PET-OMAD-S (machine-learned potential) gives ordered Sc0.4In0.2Al0.4N [I4mm] an elastic constant C44 of 150.0 GPa, a Poisson's ratio (Hill average) of 0.220, a longitudinal speed of sound in a polycrystal of 8.647 km/s, a transverse speed of sound in a polycrystal of 5.182 km/s and an elastic Debye temperature of 780.0 K.
r²SCAN predicts that Na2TeBr3Cl3 [Cm] has an electron effective mass of 1.15 m_e.
HSE gives PbO [I4/m] (+2.4% shear strain between [100] and [001]) (remark: doubtful: the k-points may have missed a band edge, or a crossing of bands) a calculated band gap of 2.1 eV. When unstrained PbO (P4/nmm) is measured, the band gap is 1.94 eV (300 K, optical absorption).
HSE gives SnGe3Si6 [R3m] (-1.2% biaxial strain in the (0001) plane) a calculated smallest direct gap of 0.964 eV, an energy relative to the unstrained cell of 4.013 meV/atom and a mean in-plane stress, positive in tension of -2.455 GPa.
PBEsol+DMFT gives Hf3Ru intermetallic [Immm] a calculated band gap of 0.0 eV.
r²SCAN predicts that K2PbSeTe [P21/m] has a mean distance from Pb to its nearest neighbour of 2.684 Å.
GLLB-SC gives strontium tin selenide (Sr2SnSe3) [P-3m1] a hole mass (harmonic mean over directions) of 0.634 m_e.
optB88-vdW predicts that TaTe2H [R3m] (remark: without LO-TO splitting) has a highest zone-center phonon of 854 cm-1.